Calculated properties

Q: What does rVV10 give for SnGeSeTe (space group P2$_1$/m, No. 11) (uniaxial [010] strain of +1%) (remark: without LO-TO splitting)?
A: The highest zone-center phonon is 184 cm⁻¹.

Q: What does GGA-PBEsol give for TiTaC (space group P21/m) (remark: without LO-TO splitting)?
A: The highest zone-center phonon is 676 cm⁻¹.

Q: What does PET-OMat-S (machine-learned potential) give for Al$_4$Pd$_5$Mg (space group P4/mmm, No. 123) (remark: without LO-TO splitting)?
A: The highest zone-center phonon is 303 cm⁻¹.

Task: estimate the rVV10 result for In$_3$VO$_4$Cl$_4$ (space group Fmm2, No. 42) (remark: without LO-TO splitting).
Answer: highest zone-center phonon 610 cm⁻¹

Task: estimate the PET-OMAD-S (machine-learned potential) result for Cu3Au-type Ir$_3$Nb (uniaxial [111] strain of +1%) (remark: without LO-TO splitting).
Answer: highest zone-center phonon 165 cm⁻¹

Task: estimate the r²SCAN result for Ge$_5$SnS$_5$Te (space group P3m1, No. 156) (remark: doubtful: it relaxed to a cell whose proportions differ from the given one's by over 8%; without LO-TO splitting).
Answer: highest zone-center phonon 340 cm⁻¹

Q: What does rigid-ion Morse (force field) give for NiSiO$_3$ (space group R$\bar{3}$, No. 148) (remark: without LO-TO splitting)?
A: The highest zone-center phonon is 925 cm⁻¹.

Task: estimate the GGA-PBEsol result for SnCaK$_4$Se$_2$Te$_2$ (space group Pm, No. 6) (remark: without LO-TO splitting).
Answer: highest zone-center phonon 253 cm⁻¹

Q: What does r²SCAN give for Nb$_4$TiTaSi$_4$ (space group P4/m, No. 83) ((001)-plane biaxial strain: +1%, cell clamped out of plane) (remark: without LO-TO splitting)?
A: The highest zone-center phonon is 468 cm⁻¹.

Task: estimate the GGA-PBEsol result for Cd$_3$Zr$_2$ (space group P4/nmm, No. 129) (at the lattice parameters of Zr$_2$Au$_3$) (remark: without LO-TO splitting).
Answer: highest zone-center phonon 209 cm⁻¹

Task: estimate the PBE0 result for Au$_2$LiNaF$_8$ (space group C2/m, No. 12) (ε$_{biax}$ = +1.2% in the (001) plane) (remark: without LO-TO splitting).
Answer: highest zone-center phonon 616 cm⁻¹

Task: estimate the PET-OMAD-S (machine-learned potential) result for Au$_4$Ti (space group I4/m, No. 87) (ε$_{biax}$ = +2.4% in the (110) plane) (remark: without LO-TO splitting).
Answer: highest zone-center phonon 206 cm⁻¹

Task: estimate the HSE06+D3(BJ) result for SnHf$_2$S$_2$Se$_4$ (space group P3m1, No. 156) (uniaxial [11$\bar{2}$0] strain of +1%) (remark: without LO-TO splitting).
Answer: highest zone-center phonon 343 cm⁻¹

Q: What does r²SCAN give for CaPdAg4 (space group F-43m) (-0.5% biaxial strain in the (111) plane) (remark: without LO-TO splitting)?
A: The highest zone-center phonon is 259 cm⁻¹.

Q: What does optB88-vdW give for AsSeCl (space group C2/m) (remark: without LO-TO splitting)?
A: The highest zone-center phonon is 262 cm⁻¹.

Task: estimate the GGA-PBEsol result for Zr$_2$La$_2$O$_7$ (space group C2/m, No. 12) (remark: without LO-TO splitting).
Answer: highest zone-center phonon 769 cm⁻¹

Q: What does LDA give for TlIO3 (space group R3m) (remark: without LO-TO splitting)?
A: The highest zone-center phonon is 638 cm⁻¹.

Task: estimate the r²SCAN result for GaZnLa (space group P6$_3$/mmc, No. 194) (remark: without LO-TO splitting).
Answer: highest zone-center phonon 193 cm⁻¹

Experimentally, unstrained Y2O3 (Ia-3) has a highest zone-centre phonon of 592 cm⁻¹ (powder, Raman).
Q: What does HSE give for monoclinic Y2O3 (space group C2/m) (+0.75% uniaxial strain along [100]) (remark: without LO-TO splitting)?
A: The highest zone-center phonon is 614 cm⁻¹.

Q: What does MACE-MPA-0 (machine-learned potential) give for Ga$_2$Cu$_4$ZrSc (space group P$\bar{6}$m2, No. 187) (remark: without LO-TO splitting)?
A: The highest zone-center phonon is 217 cm⁻¹.

Q: What does rVV10 give for ZrTe (space group P4/nmm) (remark: without LO-TO splitting)?
A: The highest zone-center phonon is 190 cm⁻¹.

Task: estimate the AM05 result for LiCsSO$_4$ (space group F$\bar{4}$3m, No. 216) (remark: without LO-TO splitting).
Answer: highest zone-center phonon 1083 cm⁻¹

Task: estimate the GGA-PBEsol result for NiZn$_2$Ba (space group R$\bar{3}$m, No. 166) (remark: without LO-TO splitting).
Answer: highest zone-center phonon 213 cm⁻¹

Q: What does r2SCAN+D3(BJ)-ATM give for GaInB$_2$N$_4$ (space group Amm2, No. 38) (remark: without LO-TO splitting)?
A: The highest zone-center phonon is 949 cm⁻¹.

Q: What does SOGGA11 give for Pt$_2$Nb (space group Immm, No. 71) (remark: without LO-TO splitting)?
A: The highest zone-center phonon is 182 cm⁻¹.

Task: estimate the HSE result for CuPd$_2$Zn (space group Fm$\bar{3}$m, No. 225) (at the lattice parameters of MgPd$_2$Cu) (remark: without LO-TO splitting).
Answer: highest zone-center phonon 184 cm⁻¹

Q: What does SevenNet-l3i5 (machine-learned potential) give for ilmenite-type MnNaCl$_3$ (ε$_{biax}$ = +3% in the (11$\bar{2}$0) plane) (remark: without LO-TO splitting)?
A: The highest zone-center phonon is 229 cm⁻¹.

In experiments on unstrained GeTe (rhombohedral, R3m), the highest zone-centre phonon is 123 cm⁻¹ (A1 mode, Raman).
Q: What does rVV10 give for orthorhombic GeTe (ε$_{biax}$ = +3% in the (001) plane) (remark: without LO-TO splitting)?
A: The highest zone-center phonon is 148 cm⁻¹.

Q: What does LDA give for GaYN$_2$ (space group P$\bar{4}$m2, No. 115) (remark: without LO-TO splitting)?
A: The highest zone-center phonon is 619 cm⁻¹.

Task: estimate the SevenNet-0 (machine-learned potential) result for Hf3NbN3 (space group R3m) (remark: without LO-TO splitting).
Answer: highest zone-center phonon 498 cm⁻¹

Task: estimate the r²SCAN result for Sn$_2$SrTe$_3$ (space group P$\bar{3}$m1, No. 164) (remark: without LO-TO splitting).
Answer: highest zone-center phonon 142 cm⁻¹

Task: estimate the PET-MAD-S 1.6 (machine-learned potential) result for AlGa$_2$BP$_4$ (space group P3m1, No. 156) ((10$\bar{1}$0)-plane biaxial strain: +3%, cell clamped out of plane) (remark: without LO-TO splitting).
Answer: highest zone-center phonon 651 cm⁻¹